Zr3GeO8 (space group I-42m)
functional: r2SCAN
maximum zone-center phonon frequency without the nonanalytic correction: 763 cm^-1
position of the strongest Raman peak between 120 and 400 cm⁻¹: 332 cm^-1
dS/dΩ of the strongest Raman line within 120–400 cm⁻¹: 133.7 10⁻⁹ per cm and steradian
area of the dominant Raman band in the 120–400 cm⁻¹ window normalised to the whole-spectrum area: 22 %
Raman efficiency summed over all non-longitudinal modes between 120 and 400 cm⁻¹: 269.0 10⁻⁹ per cm and steradian

ZnSc2N (space group P6_3/mmc)
functional: r2SCAN
V/N: 15.8 Å³ per atom

TiVGaN (space group P63mc), (10-12) surface
functional: r2SCAN
specific surface energy: 1.96 J m-2

Mg2BiN (space group R-3m)
functional: r2SCAN
crystallographic density Dx: 6.41 g/cm³
energy relative to the most stable decomposition products: 29 meV atom⁻¹
cohesion energy: 3.24 eV atom⁻¹
DOS at EF: 0.10 per eV per atom

AlNi3Li2O6 (space group C2)
functional: Boltzmann equation in r2SCAN+U
remark: without scattering by spins
κ_lat anisotropy (most conductive over least conductive direction) at T = 300 K calculated with r2SCAN+U: 1.21
smallest principal value of the r2SCAN+U lattice thermal conductivity tensor at 300 K: 9.28 W/mK
directionally averaged κL at 300 K (BTE, r2SCAN+U): 10.55 W/mK

scheelite-type CrSrO4
functional: r2SCAN
V/N: 13.8 Å³ per atom
observed: CrSrO4 (P21/c): volume = 14.26 Å³/atom (diffraction)

α-Ta2SrO6
functional: r2SCANh
remark: without LO-TO splitting
highest phonon wavenumber at q = 0 (without LO–TO splitting): 925 cm^-1

Y3ZnN (space group Pm-3m), (110) surface
functional: r2SCAN
specific surface energy: 1.24 J m-2

Sc4SiTe3 (space group R-3m), (01-15) surface
functional: r2SCAN
E_vac − EF: 3.78 eV

InScS3 (space group Fddd), temperature: 600, bands: hse06, carriers: holes, doping: 19
functional: phonons at Γ and the response to a field (r2SCAN+rVV10)
static dielectric constant used in AMSET: 21.2
effective POP energy: 36 meV

Nd3GaO6 (space group Cmc21)
functional: r2SCANh
formation enthalpy: -3.33 eV atom⁻¹

CuAu-ordered AlGaN2 (space group P-4m2), temperature: 300, carriers: electrons, doping: 19
functional: r2SCAN
ratio of the maximum n-type power factor along the best axis to the worst-axis power factor at the same carrier concentration (AMSET, 300 K): 1.3
maximum figure of merit zT under electron doping at 300 K using an assumed lattice thermal conductivity: 0.20
deformation potential constant E1 for electrons: 5.9 eV
ε∞ used in AMSET: 4.8
static dielectric constant used in AMSET: 8.9
effective POP energy: 97 meV

ZnSb4O9 (space group P2/c)
functional: HSE06
calculated bandgap: 3.52 eV

Sr2AlSi3 (space group Imm2)
functional: r2SCAN
magnetic moment: 0.00 μ_B/atom

Zn3Cs2S4 (space group Ibam), (112) slab
functional: r2SCAN
specific surface energy: 0.36 J m-2

Ta6SrO16 (space group Cm)
functional: r2SCANh, of the electrons alone, at long wavelengths
optical birefringence: 0.222
n: 2.149

PdP3 (space group Im-3)
functional: r2SCAN
crystallographic density Dx: 4.84 g/cm³
energy relative to the most stable decomposition products: 81 meV atom⁻¹
cohesion energy: 3.86 eV atom⁻¹
DOS at EF: 0.48 per eV per atom
observed: density = 5.787 g/cm³ (x-ray)

AgRu2V3O12 (space group P-1)
functional: r2SCAN+U
formation enthalpy: -1.73 eV atom⁻¹

CuCaSb (space group P6_3/mmc)
functional: rev-vdW-DF2
calculated bandgap: 0.00 eV

Tl2Li2GeTe4 (space group Fmm2), (010) slab
functional: r2SCAN+rVV10
remark: may be polar
specific surface energy: 0.51 J m-2

AlPd2Sr (space group Pmmn)
functional: r2SCAN, from the Fermi surface
average plasma frequency: 4.56 eV

Cu2ZnSiTe2S2 (space group Fmm2)
functional: HSE06
calculated bandgap: 1.01 eV

Be2Ge2As3P (space group C2)
functional: r2SCAN
crystallographic density Dx: 4.54 g/cm³
energy relative to the most stable decomposition products: 3 meV atom⁻¹
cohesion energy: 3.68 eV atom⁻¹

RhFeS4 (space group P2_1/c)
functional: r2SCAN
formation enthalpy: -0.48 eV atom⁻¹

Al2TeS2 (space group I4_1md)
functional: DD-r2SCANH with spin-orbit coupling
energy by which the lowest direct gap exceeds the band gap with the DD-r2SCANH functional: 0.04 eV

NiSb2O6 (space group P42/mnm)
functional: r2SCAN+U
crystallographic density Dx: 6.58 g/cm³
energy relative to the most stable decomposition products: -163 meV atom⁻¹

V2YLaO8 (space group I-4m2), temperature: 50
functional: Boltzmann equation in the hybrid HSE06
average lattice thermal conductivity at 50 K from the Boltzmann transport equation (HSE06): 77.03 W/mK
HSE06-BTE phonon thermal conductivity at 50 K, minimised over all directions: 70.80 W/mK
ratio of maximum to minimum directional lattice thermal conductivity at 50 K from the Boltzmann transport equation with HSE06: 1.26
average fractional linewidth Γ/ω at T = 50 K from the HSE06 phonon BTE: 0.13 %
wave-like tunneling fraction of κL at 50 K from the Boltzmann transport equation with HSE06: 0.01 %

MoCdN2 (space group P6_3/mmc), (10-14) slab
functional: r2SCAN
specific surface energy: 1.28 J m-2

In2TiMg (space group P4/mmm)
functional: r2SCAN, with independent particles
k_film(365 nm): 3.28
film refractive index at 365 nm: 2.82

MgSnP2 (space group I-42d), carriers: holes
functional: full matrix elements in PBEsol, on HSE06's bands
μp (full-matrix-element calculation): 140 cm²/Vs

LiNbO3-type SnZnO3 (space group R3c)
functional: ensemble Monte Carlo (on r2SCAN's valleys corrected by HSE06)
electron drift velocity reduction from E_peak to 2E_peak: 30 %
electron peak velocity v_peak: 2.66 10⁷ cm/s
field E at which electron vd reaches 90% of v_max: 260 kV/cm
electron mobility parallel to the electric field (Monte Carlo): 230 cm²/Vs
electric field at peak electron drift velocity: 340 kV/cm
electron ⟨E⟩ at 300 kV/cm: 0.547 eV

Pd2Mg (space group Pnma), (010) slab
functional: r2SCAN
specific surface energy: 1.44 J m-2